DFT results

tetragonal BiLaO2Se in I4mm was studied in HSE06+D3, where its calculated smallest direct gap equals 2.65 eV, its calculated density equals 8.26 g/cc and its signed distance to the hull of all other phases (positive above) equals 18 meV atom⁻¹.

GaPO4 in I41/amd was studied in DFT-PBE, where its calculated smallest direct gap equals 2.91 eV. As measured, GaPO4 (P3121) has a band gap of 7.1 eV.

Within DFT-HSE06, rhombohedral Pd3RbAsTe3 in R3m is found to have a calculated smallest direct gap of 0.61 eV.

monoclinic perchloroethane in C2/m was studied in DFT-HSE06, where its calculated smallest direct gap equals 5.99 eV.